With revPBE, we obtain for Ni3Cu5 (No. 8) (remark: doubtful) a density of states within about 0.2 eV of the Fermi level of 0.758 states/eV per atom.
Calculations on indium antimonide-I with DFT-PBEsol yield a volume of 34.4 Å³/atom. In experiments on it, the volume is 33.85 Å³/atom (diffraction).
With SevenNet-0+D3(BJ) (machine-learned potential), we obtain for GaAlWO6 (P-421m) an elastic constant C44 of 93.44 GPa.
Calculations on ZrSiC2 (No. 186) with PET-OMAD-S (machine-learned potential) yield a volume of 13.2 Å³/atom.
With PET-MAD-S 1.6 (machine-learned potential), we obtain for wurtzite InN (P63mc) (remark: without LO-TO splitting) a highest zone-center phonon frequency of 569 cm-1. Experimentally, InN (F-43m) has a highest zone-centre phonon of 457 cm⁻¹ (film, Raman scattering).
Calculations on silicon carbide (No. 194) with revTPSS yield a formation energy of 0.31 eV/atom. Experiment gives SiC (3C, F-43m) a formation enthalpy of -64 kJ/mol.
With PBE+D3(BJ), we obtain for CdMnAsCl (No. 187) a net magnetic moment of 1.25 μB/atom.
With DFT (LDA), we obtain for VMnZn6 (No. 123) (-1.6% isotropic strain within the (001) plane) a net magnetic moment of 0.17 μB/atom.
Calculations on ordered InSe0.75S0.25 (No. 160) (under an applied pressure of 2 GPa) with hybrid DFT (HSE06) yield a calculated band gap of 0.88 eV.
With MACE-MPA-0+D3(BJ) (machine-learned potential), we obtain for ordered Sn0.5Ge0.5O2 (No. 31) (under uniaxial strain of +1.5% in the [100] direction) an energy relative to the unstrained cell of 2.098 meV/atom and a uniaxial stress, positive in tension of 4.091 GPa.
With PBE+D3, we obtain for CdCl2 (P-3m1) a mean electronic relative permittivity of 3.491, a long-wavelength refractive index (mean over directions) of 1.869 and a birefringence (extraordinary less ordinary index) of -0.177. In experiments on CdCl2 (R-3m), the refractive index is 1.714 (at 589 nm, least principal value).
Calculations on ordered Si0.5Ge0.25Sn0.25 (No. 156) (under uniaxial strain of -1.6% in the [11-20] direction) with DFT-PBE yield a volume of 24.7 Å³/atom.